## cubic barium zirconate, external pressure of 5 GPa
PET-MAD-S 1.6 (machine-learned potential) results
atomic volume: 14.4 Å³ per atom
experiment: BaZrO3 (Pm-3m) at ambient pressure: volume = 14.73 Å³/atom (diffraction)

## AgCuAl (I4mm)
PET-OMAD-S (machine-learned potential) results
atomic volume: 14.1 Å³ per atom

## Fe5Co3Ni2 (Cmmm), +1% (001) biaxial strain
EAM (force field) results
atomic volume: 11.4 Å³ per atom

## ordered BaZr0.5Ti0.5O3 (P4/mmm), external pressure of 4 GPa
DFT (PBEsol) results
atomic volume: 13.3 Å³ per atom

## ordered MgS0.25Se0.75 (P3m1)
DFT (r2SCAN) results
atomic volume: 25.2 Å³ per atom

## VFeCoNi (Pmmm)
DFT (PBE) results
remark: doubtful
atomic volume: 11.3 Å³ per atom

## ordered Nb0.8Ta0.2N (R-3m)
PET-OMat-S (machine-learned potential) results
atomic volume: 11.0 Å³ per atom

## ordered Ga0.5Al0.5P (P3m1)
PBEsol+D3(BJ) results
atomic volume: 20.1 Å³ per atom

## ferroelectric lithium tantalate
AM05 results
atomic volume: 10.6 Å³ per atom
experiment: volume = 10.56 Å³/atom (diffraction)

## Zr2NbVSi4 (Pmmm)
DFT (PBE) results
atomic volume: 16.3 Å³ per atom

## Sr2SnZrO6 (P4/mmm), external pressure of 3 GPa
CHGNet 0.3.0+D3(BJ) (machine-learned potential) results
atomic volume: 13.9 Å³ per atom

## LiMn3O2F6 (P21/c)
PBE+U results
atomic volume: 11.4 Å³ per atom